{"formula": "ordered AlP0.75As0.25", "sg": "I-42m, #121", "case": "-1% biaxial strain in the (001) plane", "xc": "DFT (PBEsol)", "minimum optical phonon frequency ω_min at the Γ point (imaginary modes negative) [1/cm]": 117.2, "ε_∞ (isotropic average)": 8.605, "n_avg (long-wavelength limit, mean over directions)": 2.933}
{"formula": "ordered CsTlI1.5Cl1.5", "sg": "R3m, #160", "case": "-1% biaxial strain in the (0001) plane", "xc": "DFT (PBEsol)", "ε_⊥ (normal to the (0001) plane) [%]": 1.291}
{"formula": "tetragonal zirconia", "xc": "DFT (PBEsol)", "remark": "without LO-TO splitting", "ω_max(Γ) [1/cm]": 642, "expt.": "highest zone-centre phonon = 648 cm⁻¹ (tetragonal, powder, Raman spectroscopy)"}
{"formula": "Ba2SrTi3O9", "sg": "Pm, #6", "case": "-2.4% biaxial strain in the (001) plane", "xc": "DFT (PBEsol)", "electron effective mass m* [mₑ]": 0.58}
{"formula": "rock-salt titanium nitride", "case": "-2% uniaxial strain along [001]", "xc": "SevenNet-l3i5 (machine-learned potential)", "remark": "without LO-TO splitting", "ω_max(Γ) [1/cm]": 551}
{"formula": "TlSrHg2", "sg": "Fm-3m", "case": "on the lattice of NaSrHg2", "xc": "DFT (PBEsol)", "remark": "without LO-TO splitting", "ω_max(Γ) [1/cm]": 105}
{"formula": "YAlSe3", "sg": "Pm-3m, #221", "case": "at 2.5 GPa", "xc": "DFT (PBEsol)", "theoretical band-gap energy [eV]": 0.00}
{"formula": "PtPdNi2Ge4", "sg": "Pm, #6", "xc": "DFT (PBE)", "lattice constant a [Å]": 5.611, "cell parameter along the b axis [Å]": 3.606, "unit cell dimension c [Å]": 6.066, "crystallographic density D_x [g/cc]": 9.598, "average nearest-neighbor distance [Å]": 2.445, "angle β between the conventional lattice vectors a and c [deg]": 90.06}